{"compound": "LaRhIn5 intermetallic", "space_group": "P4/mmm", "observed": "band gap = 0 eV (a metal, no gap)", "method": "r2SCAN", "computed band gap Eg [eV]": 0.00}
{"compound": "SnSSe", "space_group": "Pmn21", "observed": "SnSSe (alloy, P-3m1): band gap = 1.59 eV (nanostructure, diffuse reflectance)", "method": "rev-vdW-DF2", "computed band gap Eg [eV]": 0.63}
{"compound": "chalcopyrite cadmium silicon arsenide", "space_group": "I-42d", "system": "[110]–[001] shear strain: +3%", "observed": "unstrained CdSiAs2 (I-42d): band gap = 1.55 eV", "method": "PBEsol", "computed band gap Eg [eV]": 0.53}
{"compound": "GaBP2", "space_group": "P-4m2", "system": "at a pressure of 2 GPa", "method": "GW (G0W0@r2SCAN)", "computed band gap Eg [eV]": 1.32}
{"compound": "AlRhF6", "space_group": "R-3", "system": "-3% uniaxial strain along [1-100]", "method": "MGGAC", "computed band gap Eg [eV]": 3.16}
{"compound": "Ba3GeO", "space_group": "Pm-3m", "observed": "Ba3GeO (orthorhombic inverse perovskite, Pnma): band gap = 0.58 eV (ceramic, 300 K, diffuse reflectance)", "method": "B3PW91", "computed band gap Eg [eV]": 0.00}
{"compound": "Pt5IrGe2Si", "space_group": "Amm2", "method": "r2SCAN", "computed band gap Eg [eV]": 0.00}
{"compound": "Zr8Pt2AgAu intermetallic", "space_group": "I4/mmm", "method": "SOGGA", "computed band gap Eg [eV]": 0.00}
{"compound": "Sc3SiO", "space_group": "Pm-3m", "method": "rMS-RPBEl", "computed band gap Eg [eV]": 0.00}
{"compound": "Li8PoTe3", "space_group": "Pm-3m", "method": "r2SCAN", "computed band gap Eg [eV]": 2.65}
{"compound": "cobalt palladium silicide (CoPd3Si8)", "space_group": "Pm-3m", "method": "HSE06", "computed band gap Eg [eV]": 0.00}
{"compound": "silver mercury aluminum telluride (AgHg2AlTe4)", "space_group": "I-42m", "method": "r2SCAN0", "computed band gap Eg [eV]": 1.79}
{"compound": "Ta3Pd intermetallic", "space_group": "Pm-3n", "method": "HSE06", "computed band gap Eg [eV]": 0.00}
{"compound": "cesium silver yttrium chloride (CsAg2YCl6)", "space_group": "R-3", "method": "LDA (VWN)", "computed band gap Eg [eV]": 2.88}
{"compound": "ordered In0.5Ga0.5P0.5Sb0.5", "space_group": "P2221", "method": "PBEsol", "computed band gap Eg [eV]": 0.00}
{"compound": "Ni2CuAl intermetallic", "space_group": "I4/mmm", "system": "(001)-plane biaxial strain: -1%", "method": "HSE06", "computed band gap Eg [eV]": 0.00}